When cubic Pt$_{3}$Bi$_{2}$S$_{2}$ (platinum bismuth sulfide) in I2$_{1}$3, #199 is calculated with r2SCAN meta-GGA, the bulk modulus B is 82 GPa.
When wurtzite aluminum arsenide is calculated with r2SCAN meta-GGA, the bulk modulus B is 76 GPa. Measurements on AlAs (F-43m) find a bulk modulus of 74 GPa (X-ray diffraction in a diamond anvil cell).
When HfTa2O6 in P42/mnm is calculated with r2SCAN meta-GGA, the bulk modulus B is 253 GPa.
When monoclinic Te$_{8}$Se in C2, #5 is calculated with r2SCAN meta-GGA, the bulk modulus B is 15 GPa.
We ran r²SCAN+U on FeSbO4 in Cmmm and found that its bulk modulus B is 203 GPa.
When monoclinic MnBeB$_{3}$ (manganese beryllium boride) in P2/m, #10 is calculated with r2SCAN meta-GGA, the bulk modulus B is 236 GPa.
We ran r²SCAN+U on monoclinic nickel niobate in P2$_{1}$/c, #14 and found that its bulk modulus B is 169 GPa.
We ran r²SCAN+rVV10 on RbGaTe2 in C2/m and found that its bulk modulus B is 15 GPa.
When rhombohedral MoSi$_{12}$As$_{6}$ in R$\bar{3}$, #148 is calculated with r2SCAN meta-GGA, the bulk modulus B is 54 GPa.
We ran r²SCAN+U on orthorhombic CuPd$_{4}$O$_{5}$ (copper palladium oxide) in Cccm, #66 and found that its bulk modulus B is 177 GPa.
When orthorhombic MgTi$_{2}$N$_{3}$ (magnesium titanium nitride) in Immm, #71 is calculated with DFT (PBEsol), the bulk modulus B is 249 GPa.
When orthorhombic Sn$_{2}$Cs$_{4}$Br$_{3}$Cl$_{9}$ in Amm2, #38 is calculated with r2SCAN meta-GGA, the bulk modulus B is 11 GPa.
When V4Mo2Si5 in Ibam is calculated with r2SCAN meta-GGA, the bulk modulus B is 219 GPa.
When trigonal SnSb$_{2}$ (tin antimonide) in P$\bar{3}$m1, #164 is calculated with r²SCAN+rVV10, the bulk modulus B is 61 GPa.
We ran DFT (PBEsol) on monoclinic Ag$_{2}$Zn$_{2}$FeP$_{3}$O$_{12}$ in Cc, #9 and found that its bulk modulus B is 125 GPa.
We ran r2SCAN meta-GGA on cubic antiperovskite potassium auride oxide and found that its bulk modulus B is 22 GPa.
When orthorhombic ThRu$_{2}$B$_{2}$ (thorium ruthenium boride) in Fddd, #70 is calculated with r2SCAN meta-GGA, the bulk modulus B is 203 GPa.
When SiTe2 in P21/c is calculated with r2SCAN meta-GGA, the bulk modulus B is 16 GPa.
When tetragonal scandium pyrogermanate in P4$_{3}$2$_{1}$2, #96 is calculated with r²SCAN+rVV10, the bulk modulus B is 169 GPa.
When tetragonal Bi$_{2}$O$_{2}$ICl in P4mm, #99 is calculated with r²SCAN+rVV10, the bulk modulus B is 44 GPa.
When triclinic Cs$_{4}$CuTa$_{3}$F$_{22}$ (cesium copper tantalum fluoride) in P$\bar{1}$, #2 is calculated with r²SCAN+rVV10, the bulk modulus B is 17 GPa.
When hexagonal intermetallic NaPd$_{3}$Pb$_{5}$ in P6/mmm, #191 is calculated with r2SCAN meta-GGA, the bulk modulus B is 46 GPa.
We ran r²SCAN+rVV10 on tetragonal K$_{3}$As$_{6}$P in P4$_{1}$, #76 and found that its bulk modulus B is 16 GPa.
When FeO in C2/m is calculated with r2SCAN meta-GGA, the bulk modulus B is 166 GPa. Experimentally, FeO (wüstite, Fm-3m) has a bulk modulus of 150 GPa (isothermal, diamond-anvil XRD).
We ran r2SCAN meta-GGA on orthorhombic Sr$_{4}$HgSi (strontium mercury silicide) in Pmn2$_{1}$, #31 and found that its bulk modulus B is 26 GPa.
We ran r2SCAN meta-GGA on trigonal MgZn$_{4}$O$_{5}$ (magnesium zinc oxide) in P3m1, #156 and found that its bulk modulus B is 145 GPa.
We ran r2SCAN meta-GGA on LaCuO2 in Pnma and found that its bulk modulus B is 91 GPa. When LaCuO2 (delafossite, rhombohedral, R-3m) is measured, the bulk modulus is 154 GPa (powder, high-pressure XRD).
We ran r2SCAN meta-GGA on CaVO(AsO4) in P21 and found that its bulk modulus B is 83 GPa.
When Li6MgU2O7N2 in C2/m is calculated with r2SCAN meta-GGA, the bulk modulus B is 104 GPa.
When cubic RbSrBiO$_{3}$ (rubidium strontium bismuth oxide) in P2$_{1}$3, #198 is calculated with r2SCAN meta-GGA, the bulk modulus B is 30 GPa.
We ran r2SCAN meta-GGA on hexagonal Cd$_{4}$Se$_{3}$S in P6$_{3}$mc, #186 and found that its bulk modulus B is 53 GPa.
We ran r2SCAN meta-GGA on orthorhombic antimony arsenide in Pnma, #62 and found that its bulk modulus B is 23 GPa.